How well do first-principles methods describe SrH4N2 (I41/amd)?

### Lattice constant c
| source | value | notes |
|---|---|---|
| measured | 10.91 Å | diffraction |
| HSE06 | 11.12 Å | calculated |

### Volume
| source | value | notes |
|---|---|---|
| measured | 11.58 Å³/atom | diffraction |
| HSE06 | 11.91 Å³/atom | calculated |
| PET-MAD-S 1.6 (machine-learned potential) | 11.62 Å³/atom | calculated |
| SevenNet-0 (machine-learned potential) | 12.35 Å³/atom | calculated |
| PBEsol | 11.47 Å³/atom | calculated |
| optPBE-vdW | 11.92 Å³/atom | calculated |
| r2SCAN | 11.77 Å³/atom | calculated |